Simulation summary

Al₂HgTe₄ (No. 111) | SCAN0 | calculated minimum direct band gap: 2.321 eV
Ag₃Bi₄La₃ (No. 220) | HSE06 | calculated minimum direct band gap: 0.906 eV
YS2 (P21/c) | r²SCANh | calculated minimum direct band gap: 2.056 eV
Al₂As₃In₄P₃ (No. 156) | GAM | calculated minimum direct band gap: 0.512 eV
BrCa₂H₃ (No. 164), uniaxially strained by -0.8% along [0001] | DSH | calculated minimum direct band gap: 3.439 eV
C₂₂H₁₈Cl₂N₂Pd (No. 2), P = 4 GPa | MN15 | calculated minimum direct band gap: 5.437 eV
RbNa2Li3P2 (R-3m) | PBEsol | calculated minimum direct band gap: 1.169 eV
In₆O₁₂W (No. 148) | GW (G0W0@HSE06) | calculated minimum direct band gap: 3.894 eV
S (No. 154) | r²SCAN0 | calculated minimum direct band gap: 4.372 eV
Cl₂H₈HgN₄ (No. 12) | PBEsol+D3 | calculated minimum direct band gap: 3.322 eV
Ag₂Se₂Sr (No. 15) | HSE06 | calculated minimum direct band gap: 1.571 eV | harmonic mean of the directional hole effective masses: 0.554 mₑ
C₃H₉Br₂IS (No. 15) | HSE06 | calculated minimum direct band gap: 3.569 eV
Ba3SrSn2O6 (P-3m1) | EV93 | calculated minimum direct band gap: 2.538 eV
C₂ClFLa₂N₄ (No. 6) | M06 | calculated minimum direct band gap: 5.617 eV
C10H4Br4N2 (Cc), at 2 GPa | HISS | calculated minimum direct band gap: 4.484 eV
Sb4S3Se2Te (P3m1), -0.75% uniaxial strain along [1-100] | LDA | calculated minimum direct band gap: 0.487 eV
CoCsH₆Hg (No. 149), P = 3 GPa | DD-RSH-CAM | calculated minimum direct band gap: 4.380 eV
C8H26Al2N4 (P-1), at 3 GPa | HSE06+D3 | calculated minimum direct band gap: 5.279 eV
UO3 (P212121), +3.6% shear strain between [100] and [010] | HSE06 | calculated minimum direct band gap: 3.835 eV; vs lab value: unstrained UO3 (P21): band gap 2.17 eV (experimental value quoted from Idriss)
AuInS₂ (No. 33) | RS-DDH | calculated minimum direct band gap: 2.804 eV | median optical transition energy: 5.948 eV
Ac₂I₂Si (No. 164), biaxially strained by -2% in the (0001) plane | r²SCANh | calculated minimum direct band gap: 0.802 eV
3R-MoSe₂, uniaxially strained by +1% along [0001] | HSE12 | calculated minimum direct band gap: 2.198 eV; vs lab value: unstrained MoSe2 (P63/mmc): smallest direct gap 1.57 eV (300 K, A exciton transition energy, exciton binding not added)
In₆S₇ (No. 11), biaxially strained by -0.75% in the (010) plane | HSE06 | calculated minimum direct band gap: 0.747 eV; vs lab value: unstrained In6S7 (P21/m): band gap 0.93 eV (optical band-edge spectroscopy)
B-O₅Ta₂, biaxially strained by -2% in the (100) plane | MS2 | calculated minimum direct band gap: 3.533 eV; vs lab value: unstrained O5Ta2 (Amm2): band gap 4.0 eV (powder, diffuse reflectance)